First-principles data

Q: What does DFT-HSE06 give for hexagonal Y3IrAl3SnGe [P-6, #174] (ε_[11-20] = +0.75%, uniaxial)?
A: The calculated bandgap is 0.00 eV.

Q: What does DFT-r2SCAN give for cubic lead zinc tungstate [Fm-3m, #225] (keeping the Ba2ZnWO6 lattice)?
A: The calculated bandgap is 3.03 eV.

Task: estimate the N12 result for tetragonal lanthanum monoantimonide [P4/mmm, #123].
Answer: calculated bandgap 0.00 eV
Measurements on LaSb (NaCl type, Fm-3m) find a band gap of 0 eV (a metal, no gap).

Q: What does PBEsol+DMFT give for C54 TiSi2 [Fddd]?
A: The calculated bandgap is 0.00 eV.
In the lab, it shows a band gap of 0 eV (a metal, no gap).

Q: What does MGGAC give for rhombohedral LiBi2NbO6 [R3, #146] (ordered R3 structure with 67% unlike-atom pairs) (remark: doubtful: a label or description may not fit the structure that was computed)?
A: The calculated bandgap is 2.88 eV.

Task: estimate the LAK result for Ba2SrUO6 [Fm-3m].
Answer: calculated bandgap 2.66 eV

Task: estimate the DFT-PBEsol result for rhombohedral Mg5Ni3O8 [R-3m, #166] (120° magnetic order) (remark: doubtful).
Answer: calculated bandgap 0.95 eV

Task: estimate the AM05 result for monoclinic CuGaSTe [Cc, #9].
Answer: calculated bandgap 0.58 eV

Q: What does DFT-PBEsol give for pyrochlore Lu2V2O7 (pressure: 2 GPa)?
A: The calculated bandgap is 0.00 eV.

Q: What does DFT-HSE06 give for triclinic TaNb3P8 [P1, #1] (+3.6% (001) biaxial strain)?
A: The calculated bandgap is 0.00 eV.

Q: What does HSE06+D3(BJ) give for monoclinic NbSn2Se6 [C2/m, #12]?
A: The calculated bandgap is 0.00 eV.

Q: What does PBEsol+D3 give for trigonal InGeP [P3m1, #156] (keeping the AlGeP lattice)?
A: The calculated bandgap is 0.60 eV.